Calculated properties

According to r2SCAN+U, trititanium pentoxide (Ti3O5) (P2/c) has a volume per atom of 11 Å3/atom. Measurements on it find a volume of 10.72 Å³/atom (150 K, diffraction).